compound	space group	system	theory	remark	volume [Å³ per atom]	lab value
orthorhombic Sr-Au-Ag compound Sr$_{4}$AuAg$_{3}$	Pmm2, No. 25	-	r2SCAN+rVV10	-	30.3	-
orthorhombic Ti$_{2}$N$_{2}$S	Cmc2$_{1}$, No. 36	+1% uniaxial strain parallel to [001]	SevenNet-l3i5 (machine-learned potential)	-	18.4	-
tetragonal CuEuSF	P4/nmm, No. 129	+2% uniaxial strain parallel to [001]	DFT-PBEsol	-	15.7	unstrained CuEuSF (P4/nmm): volume = 16.85 Å³/atom (diffraction)
rhombohedral Ag-Al compound AgAl$_{4}$	R-3m, No. 166	-	DFT-r2SCAN	-	16.2	-
Cs2KRbTe6	Cm	-	DFT-PBEsol	-	40.3	-
hexagonal MnCoGe (manganese cobalt germanide)	P6$_{3}$/mmc, No. 194	-1.5% uniaxial strain parallel to [11-20]	DFT-HSE06	doubtful	13.2	-
tetragonal YCuSi (yttrium copper silicide)	P4/nmm, No. 129	at 6 GPa	AM05	-	16.9	YCuSi (P63/mmc) at ambient pressure: volume = 18.49 Å³/atom (diffraction)
monoclinic Rh-Cu-Al compound Rh$_{2}$CuAl	P2/m, No. 10	-	DFT-r2SCAN	-	13.3	-
Hf2Ge	I4/mcm	-1.5% uniaxial strain along [110]	DFT-HSE06	-	19.2	-
tetragonal AuLa$_{2}$LiO$_{2}$Te$_{2}$	P-4m2, No. 115	-	DFT-PBEsol	-	20.9	-
trigonal copper monoxide	P3m1, No. 156	-	DFT-PBEsol	-	11.1	CuO (C2/c): volume = 10.13 Å³/atom (diffraction)
orthorhombic Fe$_{4}$CoPt$_{3}$B$_{4}$ (iron cobalt platinum boride)	Amm2, No. 38	-	PET-OMat-S (machine-learned potential)	-	10.5	-
orthorhombic ZrTi$_{2}$C$_{3}$ (zirconium titanium carbide)	Immm, No. 71	-	DFT-PBEsol	-	10.9	-
tetragonal Cu$_{2}$CoHfSe$_{4}$ (copper cobalt hafnium selenide)	I-42m, No. 121	-	DFT-PBEsol	-	21.6	-
tetragonal Hg$_{2}$Cd$_{3}$S$_{3}$Te$_{2}$	I-4m2, No. 119	+2.4% uniaxial strain parallel to [001]	SevenNet-0 (machine-learned potential)	-	30.3	-
orthorhombic Nb-In-Al compound Nb$_{12}$InAl$_{3}$	Pmmm, No. 47	-1.5% uniaxial strain parallel to [010]	DFT-r2SCAN	-	17.6	-